First-principles data

trigonal AlGaNP (P3m1), +1.6% isotropic strain within the (0001) plane | DFT-r2SCAN | lowest optical phonon at the zone centre (negative if imaginary): 80.63 cm⁻¹
willemite-II silicon nitride (I4̄3d) | PBE0 | calculated band gap: 6.28 eV; vs expt.: Si3N4 (amorphous): band gap 5.0 eV (298 K)
monoclinic ordered Zr₀.₅Hf₀.₅GeSi (C2) | DFT-PBEsol | density: 7.810 g/cm³ | mean distance to the nearest neighbour: 2.670 Å | lattice constant a: 5.111 Å | lattice constant b: 8.712 Å | lattice constant c: 5.174 Å | β of the conventional cell: 119.6 °
alpha-magnesium antimonide, -1% isotropic strain within the (101̄0) plane | DFT-PBEsol | lowest optical phonon at the zone centre (negative if imaginary): 75.67 cm⁻¹
monoclinic ordered Bi₂S₁.₅Te₁.₅ (Cm), +1.6% isotropic strain within the (100) plane | DFT (LDA) | hole mass (harmonic mean over directions): 0.430 m_e
tetragonal SnTiSr₂O₆ (P4/mbm) | SevenNet-l3i5 (machine-learned potential) | volume: 13.0 Å³ per atom
cubic AuY (Pm3̄m), in the YCu lattice | PET-OMat-S (machine-learned potential) (remark: without LO-TO splitting) | highest zone-center phonon: 134 cm⁻¹
TaCSi (P3212) | PET-OMat-S (machine-learned potential) | volume: 12.3 Å³ per atom
cubic AlFe₂Nb (Fm3̄m), in the VFe₂Al lattice | DFT-PBE | mean distance to the nearest neighbour: 2.469 Å | mean distance from the Nb site to its 8 nearest neighbours: 2.469 Å
monoclinic ordered Sn₀.₂₅Ge₀.₂₅Si₀.₅O₂ (Pm), at 5 gigapascals | GW (G₀W₀@PBE) | calculated smallest direct gap: 4.369 eV
PtNi3SiGe3 (Pm) | DFT-PBEsol | volume: 13.6 Å³ per atom
rhombohedral AlBiO₃ (R3m), at 2.5 gigapascals | PET-OMAD-S (machine-learned potential) | volume: 10.9 Å³ per atom
trigonal NbTa₂Ti₃C₆ (P3m1), +2.4% isotropic strain within the (0001) plane | DFT-PBEsol | strain normal to the (0001) plane: -1.573 %
rhombohedral Ti₂MnCdO₆ (R3), +1.5% isotropic strain within the (0001) plane | DFT-r2SCAN | magnetic moment: 0.50 μB per atom
monoclinic ordered In₀.₈Al₀.₂P₀.₈Sb₀.₂ (Cm) | SevenNet-0 (machine-learned potential) | formation energy: -0.24 eV per atom
rock-salt sodium chloride | DFT-PBEsol | volume: 21.9 Å³ per atom; vs expt.: volume 22.42 Å³/atom (295 K, diffraction)